MgZr4InC2 (P-6m2) by PET-MAD-S 1.6 (machine-learned potential) -> V/N 18.8 Å3/atom
SrBO3 (P1) by MACE-MPA-0 (machine-learned potential) -> V/N 14.3 Å3/atom
D03 Fe3Ga (Fm-3m) by DFT (LDA) (remark: without LO-TO splitting) -> highest phonon wavenumber at q = 0 (without LO–TO splitting) 286 cm⁻¹
2H-molybdenum ditelluride, +2% [11-20] uniaxial strain by rev-vdW-DF2 (remark: without LO-TO splitting) -> highest phonon wavenumber at q = 0 (without LO–TO splitting) 282 cm⁻¹ [expt.: unstrained MoTe2 (P63/mmc): highest zone-centre phonon = 290 cm⁻¹ (micro-Raman)]